Calculations on Ba2SnTiO6 in Fm-3m with DFT-PBEsol yield an E_form of -2.81 eV atom⁻¹.

With DFT-r2SCAN, we obtain for hexagonal-diamond Ge in P6₃/mmc, No. 194 (shear strain of +4.5% between the [11̄00] and [0001] directions) (remark: without LO-TO splitting) a highest optical phonon frequency at Γ of 298 cm^-1. In experiments on unstrained Ge (4-layer polytype, P63/mmc), the highest zone-centre phonon is 299 cm⁻¹ (powder, Raman).

With PET-OMAD-S (machine-learned potential), we obtain for trigonal HfSi₃C₄ in P3m1, No. 156 (under 15 GPa) a volume of 10.9 A^3/atom.

With GLLB-SC, we obtain for orthorhombic ZnSnO₃ in Pnma, No. 62 (remark: doubtful) an orientationally averaged effective hole mass (harmonic average) of 2.438 mₑ.

With AM05, we obtain for a 2D form of MoSTe (+2% equibiaxial in-plane strain) a lowest q = 0 optical phonon frequency ν_opt (minus sign if imaginary) of 157.7 cm^-1.

Calculations on Al5BN6 in P3m1 (at 10 GPa) with r2SCAN+rVV10 yield a calculated band-gap energy of 5.07 eV.

With DFT (LDA), we obtain for orthorhombic MgSO₄ in Cmcm, No. 63 ([010] axis strained by -2.25%, remaining dimensions unchanged) a CBM effective mass of 0.50 mₑ.

Calculations on MgGaAlSe4 in I-4 (at 4 GPa) with DFT-r2SCAN yield a calculated minimum direct band gap of 3.041 eV.

With DFT-PBE, we obtain for tetragonal Li₂TaPO₆ in P4/m, No. 83 a volume of 9.7 A^3/atom.

Calculations on Ge2BiInTe5 in R3m with DFT (LDA) yield a volume of 28.9 A^3/atom.

Calculations on Heusler VFe₂Al with DFT-PBEsol (remark: without LO-TO splitting) yield a highest optical phonon frequency at Γ of 389 cm^-1.

Calculations on hexagonal PtAu in P6̄m2, No. 187 (+1.5% isotropic strain within the (0001) plane) with EAM (force field) yield a lowest q = 0 optical phonon frequency ν_opt (minus sign if imaginary) of 69.55 cm^-1.

With WC, we obtain for orthorhombic KLaHf₂O₆ in Amm2, No. 38 a CBM effective mass of 0.57 mₑ.

Calculations on Au2HgSn in P-6m2 with MACE-MPA-0 (machine-learned potential) yield a lowest q = 0 optical phonon frequency ν_opt (minus sign if imaginary) of 20.40 cm^-1.

Calculations on monoclinic Hf₂P₃I₃ in Pm, No. 6 with MS2 yield an electronic DOS in a window of about ±0.2 eV centered on the Fermi energy of 0.174 states/eV per atom.

Calculations on Hf2PdH2 in I4/mmm (+3% biaxial strain in the (001) plane) with DFT-PBE yield an electronic DOS in a window of about ±0.2 eV centered on the Fermi energy of 0.665 states/eV per atom, an E(ε) − E(0) of 5.743 meV per atom and a mean in-plane stress σ∥ (positive = tensile) of 1.959 GPa.

With DFT-PBE, we obtain for tetragonal PbZrO₂Se in P4/mmm, No. 123 a calculated minimum direct band gap of 1.174 eV.

With PET-OMat-S (machine-learned potential), we obtain for cubic Sc₂MgTl in Fm3̄m, No. 225 a lowest q = 0 optical phonon frequency ν_opt (minus sign if imaginary) of 124.8 cm^-1.

Calculations on Co3NiSi4 in P21 (+1.5% biaxial strain in the (100) plane) with DFT-PBE yield a unit-cell parameter a of 4.398 Å, a lattice constant b of 4.525 Å, a lattice parameter c of 9.055 Å, a density of 6.409 g/cm3, a mean distance to the closest neighbouring atom of 2.331 Å and a shortest Co–neighbor distance in the first coordination shell of 2.313 Å.

With DFT-PBEsol, we obtain for rhombohedral Al₂PAs in R3m, No. 160 (-2.4% isotropic strain within the (112̄0) plane) a (112̄0) out-of-plane strain of 1.721 %.

With GFN1-xTB (tight binding), we obtain for orthorhombic AlB₆N₇ in Fmm2, No. 42 (under 1 GPa) a CBM effective mass of 0.82 mₑ.

Calculations on cubic ZrSi in Fm3̄m, No. 225 with DFT (LDA) yield a volume of 18.6 A^3/atom. When ZrSi (Cmcm) is measured, the volume is 17.49 Å³/atom (diffraction).

Calculations on a 2D form of Mo₂SSe₃ (uniaxial ε = +1.5% along the shortest lattice translation) with HSE06@PBE (remark: doubtful) yield an E_vac − E_VBM of 5.41 eV.

Calculations on LiPbAlP2 in Pmmm with DFT-PBEsol yield a volume of 23.7 A^3/atom.

Calculations on cubic NbSi₂ in Fm3̄m, No. 225 with PBE+rVV10L (remark: doubtful) yield an electronic DOS in a window of about ±0.2 eV centered on the Fermi energy of 0.861 states/eV per atom.

Calculations on rhombohedral RhCo in R3̄m, No. 166 (-3% biaxial strain parallel to (112̄0), zero out-of-plane strain) with DFT-PBEsol yield a magnetization M of 0.82 Bohr magnetons per atom.

Calculations on Mo3Zr2N5 in R-3m with MACE-MPA-0 (machine-learned potential) yield a bulk modulus B of 235 GPa.

Calculations on monoclinic In₂O₃ in C2/m, No. 12 (-2% isotropic strain within the (100) plane) with PET-OMAD-S+D3(BJ) (machine-learned potential) yield an E(ε) − E(0) of 8.403 meV per atom and a mean in-plane stress σ∥ (positive = tensile) of -5.327 GPa.

With PET-OMat-S (machine-learned potential), we obtain for trigonal Co₂Ag in P3̄m1, No. 164 (remark: without LO-TO splitting) a highest optical phonon frequency at Γ of 277 cm^-1.

Calculations on hexagonal Ti₂Al₃C₄ in P6₃/mmc, No. 194 with MACE-MPA-0 (machine-learned potential) yield an E_form of -0.44 eV atom⁻¹.

Calculations on WSnS4 in Imma with PET-OMat-S (machine-learned potential) yield a polycrystalline shear modulus in the Voigt-Reuss-Hill approximation of 23.24 GPa, a Hill-averaged Young's modulus of 56.24 GPa, an isotropic Poisson ratio (VRH) of 0.210, a polycrystalline longitudinal sound velocity of 3.549 km s⁻¹, a polycrystalline shear wave velocity of 2.150 km s⁻¹ and a θD^el of 246.2 K.

With GLLB-SC, we obtain for rock salt CsCl in Fm3̄m, No. 225 (-1% isotropic strain within the (001) plane) a calculated band-gap energy of 9.29 eV. As measured, unstrained CsCl (CsCl type, Pm-3m) has a band gap of 8.3 eV (mostly low-temperature values).